Simulation summary

formula; space group; case; method; remark; result; measured
IrRuO4; Cmmm; 1 + 1 superlattice; r²SCAN; -; resistivity at 300 K 13.1 μΩ cm; -
ZnMg3SeTeS2; Pmm2; -; PBEsol; -; static permittivity 8.2; -
Zn₂CdMg₂Se₅; R3m; -; PET-OMat-S (machine-learned potential); -; "lowest optical phonon at the zone centre (negative if imaginary) 26.29 cm⁻¹; mean lattice thermal conductivity at 300 K 5.280 W/(m K); lattice thermal conductivity across the c axis at 300 K 6.221 W/(m K); mean lattice thermal conductivity at 300 K with a single isotope of each element 5.481 W/(m K)"; -
Sc2NS; R-3m; -; r²SCAN; -; resistivity at 300 K 25.8 μΩ cm; -
CdI2-type ZrTe₂; -; ε_[1-100] = +1.5%, uniaxial; HSE06+D3(BJ); -; volume 28.0 Å³ per atom; -
Cs₃ClBr₂; P-3m1; -; TM; -; volume 45.3 Å³ per atom; -
InPd₅As; P4/mmm; -; r²SCAN; -; "lattice constant a 4.013 Å; lattice constant c 7.023 Å; density 10.60 g/cm³; mean distance to the nearest neighbour 2.596 Å"; a = 3.966, c = 6.931 Å (tetragonal)
VAlCs₂Te₄; C2; -; HSE06; -; "largest spin moment on one atom 2.069 μB; energy of mixing from CsVTe2 and CsAlTe2 in the C2/c structure -19.73 meV/atom"; -
L10 IrTa; -; +1.5% strain along [100], no Poisson relaxation; r²SCAN; -; "mean distance to the nearest neighbour 2.806 Å; shortest distance from Ta to its first shell of neighbours 2.806 Å; longest distance from Ta to its first shell of neighbours 2.915 Å"; -
Al₂O₃; Pnnm; -; DSH; -; calculated band gap 7.71 eV; Al2O3 (corundum (alpha), R-3c): optical gap = 8.8 eV (300 K, optical spectroscopy)
Ag₂Au; C2/m; (001) biaxial strain, ε = -1.5%; CHGNet 0.3.0 (machine-learned potential); -; "energy relative to the unstrained cell 1.928 meV/atom; mean in-plane stress, positive in tension -1.175 GPa"; -
TaLi₃Se₂Te₂; Cmm2; ε_[010] = +1.5%, uniaxial; r2SCAN+D3(BJ); without LO-TO splitting; top optical phonon 406 cm⁻¹; -
VPt5; Cmmm; on the lattice of TiPt5; PBEsol; -; "density of states within about 0.2 eV of the Fermi level 1.158 states/eV per atom; spin polarisation near the Fermi level 20.57 %; largest spin moment on one atom 0.636 μB"; -
Pb₂MgSe₃; P-3m1; (0001) biaxial strain, ε = -1.2%; r²SCAN; -; "hole mass (harmonic mean over directions) 0.206 m_e; energy relative to the unstrained cell 2.157 meV/atom; mean in-plane stress, positive in tension -1.076 GPa"; -
MoZr₃Si₂; Cmmm; -; PET-OMAD-S (machine-learned potential); -; bulk modulus 138 GPa; -
Ta2Ti3C2N3; P-6m2; -; r²SCAN; -; "density 8.992 g/cm³; mean distance to the nearest neighbour 2.192 Å; lattice constant a 2.964 Å; lattice constant c 13.87 Å; mean distance from the Ti site to its 6 nearest neighbours 2.192 Å"; -